GGA-PBE gives MnFe<sub>2</sub>Co intermetallic in Immm, no. 71 a density of states within about 0.2 eV of the Fermi energy of 0.971 states/eV per atom, an average electron speed at the Fermi level of 2.774 10⁵ m/s, a spin polarization near the Fermi level of 33.45 % and a largest atomic spin magnetic moment of 2.204 μ_B.
r²SCAN predicts that Ni6AuCu2Sn3 in Immm (-2% biaxial strain in the (100) plane) has a theoretical E<sub>g</sub> of 0.00 eV.
DFT-LDA gives Ca<sub>2</sub>ScVO<sub>6</sub> (calcium scandium vanadium oxide) in I4/m, no. 87 (biaxially strained by -1% in the (001) plane) a cell volume per atom of 10.8 Å^3/atom.
PET-OMat-S (machine-learned potential) gives Fe<sub>6</sub>CoNi intermetallic in Amm2, no. 38 a cell volume per atom of 11.5 Å^3/atom.
In experiments on YAlO3 (P63/mmc), the volume is 12.34 Å³/atom (diffraction). GGA-PBEsol gives yttrium monoaluminate in R-3, no. 148 a cell volume per atom of 11.2 Å^3/atom.
DFT-LDA predicts that SnGeO2 in P4/nmm (+1.5% biaxial strain in the (001) plane) has a theoretical E<sub>g</sub> of 0.89 eV.
GGA-PBE gives Ni<sub>2</sub>Cu<sub>3</sub> intermetallic in C2/m, no. 12 (biaxially strained by -1% in the (001) plane) a strain energy of 1.931 meV/atom and a ⟨σ<sub>∥</sub>⟩ (tension positive) of -2.452 GPa.
GGA-PBEsol predicts that TiWO5 in Amm2 has a longest O bond length in the first coordination shell of 2.003 Å.
GGA-PBEsol predicts that ordered Mg<sub>0.2</sub>Zn<sub>0.8</sub>O in P3m1, no. 156 (biaxially strained by +0.5% in the (0001) plane) has a cell volume per atom of 11.9 Å^3/atom.
rev-vdW-DF2 gives HfPtSe<sub>4</sub> (hafnium platinum selenide) in P-3m1, no. 164 (biaxially strained by -0.75% in the (0001) plane) a cell parameter a of 3.708 Å, a unit cell dimension c of 11.60 Å, a ρ of 8.290 g/cm³, a nearest-neighbor distance averaged over all atoms of 2.596 Å, a d<sub>min</sub>(Pt–first shell) of 2.521 Å and a longest Pt bond length in the first coordination shell of 2.521 Å.
Experiment gives PbTiO3 (tetragonal perovskite, P4mm) a bulk modulus of 85.7 GPa (X-ray diffraction). PBE+U predicts that cubic PbTiO3 in Pm-3m (started as Pm-3m) has a bulk modulus K of 178 GPa.
When Ga2O3 (monoclinic, C2/m) at ambient pressure is measured, the band gap is 4.9 eV. DFT-LDA predicts that Ga2O3 in Ia-3 (at 10 GPa) has a theoretical E<sub>g</sub> of 2.54 eV.
DFT-LDA gives ordered Sc<sub>0.4</sub>Ga<sub>0.2</sub>Al<sub>0.4</sub>N in Imm2, no. 44 a cell volume per atom of 11.8 Å^3/atom.
Experimentally, CdSe (P63mc) has a volume of 28.05 Å³/atom (diffraction). GGA-PBEsol gives wurtzite CdSe in P63mc a cell volume per atom of 28.0 Å^3/atom.
GGA-PBEsol predicts that a sheet of Hf2Te2P has an electron work function of 4.91 eV.
GGA-PBE gives ordered KNaSi<sub>0.25</sub>Ge<sub>0.75</sub>As<sub>2</sub> in C2, no. 5 a cell volume per atom of 28.9 Å^3/atom.
GGA-PBEsol predicts that In<sub>2</sub>GaP<sub>3</sub> (indium gallium phosphide) in Imm2, no. 44 has an E<sub>form</sub> of -0.26 eV/atom.
PBE0@PBE gives lanthanum yttriate in P3m1, no. 156 (biaxially strained by +3% in the (0001) plane) a theoretical E<sub>g</sub>^dir of 6.795 eV.
HSE predicts that SnSi<sub>5</sub>C<sub>6</sub> in P3m1, no. 156 has a theoretical E<sub>g</sub> of 1.75 eV.
r²SCAN predicts that baddeleyite-type TaNO (uniaxial strain ε = -3.6% along [001]) has a m<sub>e</sub>* of 0.92 m_0.
SCAN gives Li<sub>2</sub>RhAlO<sub>4</sub> (lithium rhodium aluminum oxide) in P-3m1, no. 164 a theoretical E<sub>g</sub>^dir of 1.951 eV.
DFT-LDA predicts that CaRuO3 in Cmcm (remark: doubtful: it includes the strain energy of another functional's geometry) has an E<sub>form</sub> of -2.30 eV/atom.
MACE-MPA-0 (machine-learned potential) gives ordered Sn<sub>0.3</sub>Ge<sub>0.6</sub>Si<sub>0.1</sub> in R3m, no. 160 a softest optical mode frequency at q = 0 (negative if unstable) of 35.02 1/cm.
MACE-MPA-0 (machine-learned potential) gives Ba<sub>4</sub>Zr<sub>3</sub>SnO<sub>12</sub> (barium zirconium tin oxide) in P4/mmm, no. 123 an E<sub>form</sub> of -3.12 eV/atom.
GGA-PBE predicts that HfVN2 in P-6m2 has a cell volume per atom of 10.3 Å^3/atom.
PBE+D3(BJ) gives NiNbS<sub>4</sub> (nickel niobium sulfide) in P-6m2, no. 187 (biaxially strained by +2.4% in the (0001) plane) a theoretical E<sub>g</sub> of 0.00 eV.
PET-OMat-S (machine-learned potential) gives Pb<sub>2</sub>TiSnO<sub>6</sub> (lead titanium tin oxide) in P4/mmm, no. 123 (15 GPa) a cell volume per atom of 12.3 Å^3/atom.
GGA-PBEsol gives HfZr<sub>2</sub>NbO<sub>8</sub> (hafnium zirconium niobium oxide) in P-4m2, no. 115 an E<sub>form</sub> of -3.29 eV/atom.
r²SCAN predicts that YScInN<sub>3</sub> (yttrium scandium indium nitride) in P3m1, no. 156 (biaxially strained by -2.4% in the (11-20) plane) has a theoretical E<sub>g</sub>^dir of 2.458 eV.
PET-OMat-S (machine-learned potential) gives Sc<sub>3</sub>NiC<sub>4</sub> (scandium nickel carbide) in Immm, no. 71 a cell volume per atom of 11.3 Å^3/atom.
revPBE predicts that NbRe2 in P-3m1 has a cell volume per atom of 16.3 Å^3/atom.
GGA-PBE gives W<sub>4</sub>Nb intermetallic in I4/mmm, no. 139 a ρ of 16.69 g/cm³, a nearest-neighbor distance averaged over all atoms of 2.761 Å, a cell parameter a of 3.201 Å, a unit cell dimension c of 16.08 Å and an avg. NN distance at the Nb site (14 neighbors) of 2.975 Å.